Simulation summary

formula; space group; system; theory; remark; result; lab value
tetragonal BaAu2O2; I41/amd; H_{i}^{0} center, 30-atom supercell; DFT-PBEsol; doubtful: the moment doesn't fit the electron count, so bands are partly filled on this k-mesh; "net spin magnetisation per cell 0.555 μB; largest on-site spin moment 0.079 μB"; -
orthorhombic Ta3MnSe8; Imm2; -; r2SCAN+rVV10; not the ground state; "density of states N(E) averaged over approximately EF ± 0.4 eV 0.391 states/eV per atom; DOS spin polarization near EF -24.32 %; largest on-site spin moment 3.141 μB"; -
monoclinic Ga5AlAs2Sb4; Pm; -; AM05; doubtful: it includes the strain energy of another functional's geometry; heat of formation -0.17 eV atom⁻¹; -
hexagonal YPd2Al3; P6/mmm; V_{Pd}^{0} center, 54-atom supercell; v2-sregTM; -; density of states N(E) averaged over approximately EF ± 0.4 eV 0.431 states/eV per atom; -
monoclinic Sc2CrF8; C2/m; (110) surface, thickness t = 15.3 Å; N12; doubtful: it includes the strain energy of another functional's geometry; γ_surf 0.47 J m-2; -
orthorhombic YSc2PtGa3Ge2; Amm2; (010) surface, thickness t = 17.8 Å; DFT-PBEsol; -; γ_surf 1.05 J m-2; -
cubic antiperovskite Ca3GeO; -; -; DFT (LDA); -; computed VBM–CBM gap 0.00 eV; Ca3GeO (Imma): optical gap 0.8 eV (from a Tauc plot for a direct gap, at room temperature, by diffuse reflectance, on a pressed powder)
monoclinic ordered W0.4Mo0.6SSe; Cm; two-dimensional structure, 2-layer-thick film; r2SCAN+D3(BJ); doubtful; VBM depth below vacuum 5.52 eV; -
LaCu2P2; -; (10-11)-cut slab, around 12 Å in thickness, indices relative to the ordered structure's axes, outermost La exchanged for Gd; DFT-HSE06; -; "density of states N(E) averaged over approximately EF ± 0.2 eV 0.391 states/eV per atom; DOS spin polarization near EF -0.53 %; largest on-site spin moment 7.075 μB"; -
orthorhombic InPd4Bi2Sb; Imm2; -; DFT-PBEsol; -; bulk modulus B 111 GPa; -
rhombohedral TaVCrC2; R3m; (11-20) surface, thickness t = 4.5 Å; DFT-PBEsol; -; γ_surf 3.42 J m-2; -
Cu6TaVTe8; P-4m2; neutral Te-on-Cu antisite (site 1 of 3), 32-atom cell, from the pure elements; vdW-DF-C09; doubtful: it includes the strain energy of another functional's geometry; formation energy 2.43 eV; -
RuPtP; -; (110)-cut slab, around 8 Å in thickness; vdW-DF-cx; -; computed VBM–CBM gap 0.00 eV; -
theta-tantalum nitride; -; Cr_{Ta} center, 1/18 substitution; r2SCAN+rVV10; doubtful: the cell isn't fully relaxed; substitutional energy 2.34 eV; -
tetragonal Na2MgSnSe4; I-4; (100) surface, thickness t = 6.9 Å; DFT-HSE06; -; computed direct gap Eg,dir 2.784 eV; -
PtRh2S4; I41/amd; Se substituting for S, 1 in 16; DFT-r2SCAN; -; "a 7.049 angstrom; cell length c 9.751 angstrom; mean dopant–neighbour distance over the 4 closest atoms 2.451 angstrom; change in cell volume per atom 0.955 %"; -